First-principles data

PBE+D3(BJ) run on In3GaTe2Se2 [P3m1], +3% biaxial strain in the (0001) plane, other dimensions held finished: average nearest-neighbour interatomic distance = 2.717 Å, smallest first-neighbour distance of gallium = 2.639 Å, largest Ga–ligand distance in the first coordination shell = 2.737 Å
rSCAN run on AgCuN [P-6m2] (remark: doubtful: it includes the strain energy of another functional's geometry) finished: formation enthalpy = 0.56 eV atom⁻¹
DFT-PBEsol run on Y6ZnGaC2 [No. 225] finished: electronic density of states near the Fermi level (within about 0.2 eV) = 1.175 states/eV per atom, Poisson's ratio (Hill) = 0.237, longitudinal sound velocity vl (polycrystalline) = 5.318 km s⁻¹, polycrystalline transverse sound velocity = 3.122 km s⁻¹, Debye temperature from elastic constants = 365.9 K
DFT-PBE run on Zr2TiTaSi8 [No. 3] finished: electronic density of states near the Fermi level (within about 0.4 eV) = 0.255 states/eV per atom
optB88-vdW run on WSeTe [No. 6] finished: formation enthalpy = -0.23 eV atom⁻¹
revTPSS run on rutile titanium(IV) oxide finished: volume = 10.6 Å³ per atom [lab value: volume 10.41 Å³/atom (diffraction)]
MACE-MPA-0 (machine-learned potential) run on lanthanum scandium oxide (LaScO3) [No. 194], uniaxial strain ∥ [0001]: +3% finished: E(ε) − E(0) = 5.739 meV/atom, applied uniaxial stress (σ > 0 for tension) = 3.958 GPa
PET-MAD-S 1.6 (machine-learned potential) run on PbGe2S3 [No. 164] (remark: without LO-TO splitting) finished: highest-frequency Γ mode without LO–TO splitting = 251 cm-1
DFT-PBEsol run on LiAg2In [No. 225], same cell size and shape as LiAg2Ge finished: average nearest-neighbour interatomic distance = 2.728 Å, average distance from the In site to its 8 nearest neighbors = 2.728 Å
DFT-PBE run on Ta2VP3 [P-6] finished: electronic density of states near the Fermi level (within about 0.2 eV) = 0.486 states/eV per atom
DFT (LDA) run on Ga4P3As [Amm2] finished: hole effective mass mh* harmonically averaged over directions = 0.175 m₀
PBE+D3(BJ) run on As [Pm-3m] finished: compression modulus = 86 GPa [lab value: As (R-3m): bulk modulus 59 GPa]
DFT (LDA) run on strontium hydride iodide (SrHI) [No. 129] finished: average high-frequency dielectric constant = 4.653, static refractive index n(0) averaged over directions = 2.157, linear birefringence (e-ray index minus o-ray index) = 0.026
PBE+rVV10L run on Ti4CoAl7 [Imm2], -3% biaxial strain in the (001) plane finished: electronic density of states near the Fermi level (within about 0.4 eV) = 0.579 states/eV per atom
DFT-PBE run on Ga3PSb2 [No. 21] finished: energy relative to the ordered I-4m2 structure = -7.727 meV/atom
DFT-r2SCAN run on Ag2CuIn [No. 156], at 6 GPa finished: volume = 16.7 Å³ per atom
DFT-r2SCAN run on Sc2PCl [No. 69], at 9 GPa finished: electronic density of states near the Fermi level (within about 0.2 eV) = 0.564 states/eV per atom
rev-vdW-DF2 run on SnGeSeTe [No. 31] (remark: doubtful: the gap is so narrow that the bands may be inverted) finished: hole effective mass mh* harmonically averaged over directions = 0.185 m₀
HSE06@PBE run on W2SeTe3 [P3m1] finished: theoretical E_gap = 1.04 eV
PET-OMat-S (machine-learned potential) run on PtLi4 [No. 229] finished: longitudinal sound velocity vl (polycrystalline) = 3.726 km s⁻¹, polycrystalline transverse sound velocity = 1.971 km s⁻¹, Debye temperature from elastic constants = 243.2 K
DFT-PBE run on rhombohedral trinickel disulphide, +2.4% isotropic strain within the (11-20) plane finished: electronic density of states near the Fermi level (within about 0.2 eV) = 0.456 states/eV per atom, E(ε) − E(0) = 8.747 meV/atom, half-trace of the in-plane stress tensor (compression negative) = 4.281 GPa
rev-vdW-DF2 run on Li2CdSnS4 [No. 31] finished: electron band mass = 0.26 m₀
DFT-PBEsol run on ReFe2Si [No. 225] finished: lowest optical phonon frequency at Γ (imaginary shown as negative) = 178.4 cm-1
DFT-PBE run on Ga3AlN3P [No. 156], +1.5% isotropic strain within the (0001) plane finished: electronic density of states near the Fermi level (within about 0.2 eV) = 0.060 states/eV per atom, E(ε) − E(0) = 4.966 meV/atom, half-trace of the in-plane stress tensor (compression negative) = 3.778 GPa
DFT-PBEsol run on bismuth orthoniobate (BiNbO4) [No. 65] finished: formation enthalpy = -2.07 eV atom⁻¹
MACE-MPA-0+D3(BJ) (machine-learned potential) run on ordered Sn0.5Si0.5O2 [No. 4] finished: volume = 17.8 Å³ per atom
HSEsol run on ScPb2TaS6 [No. 225] finished: theoretical E_gap = 0.73 eV
DFT (LDA) run on CuCd4As3 [No. 187], at 1.5 GPa finished: electronic density of states near the Fermi level (within about 0.2 eV) = 0.337 states/eV per atom
DFT-PBE run on Hf2Mo2CN [No. 65], +3% isotropic strain within the (010) plane finished: electronic density of states near the Fermi level (within about 0.2 eV) = 0.658 states/eV per atom
PBEsol+U run on Ti3AlN [No. 221], at 3 GPa finished: volume = 13.8 Å³ per atom
DFT (LDA) run on indium trifluoride (InF3) [No. 221], -3% biaxial strain parallel to (110), zero out-of-plane strain finished: theoretical Eg^dir = 4.737 eV [lab value: unstrained InF3 (R-3c): band gap 8.2 eV]
DFT-PBE run on Ta2P3 [Pnma] finished: electronic density of states near the Fermi level (within about 0.4 eV) = 0.419 states/eV per atom